Benchmark for C14H22O8P2S2 (P-1)

Volume. Calculations give 9.52 Å³/atom with r²SCAN+rVV10. Measurements give 10.15 Å³/atom (295 K, diffraction).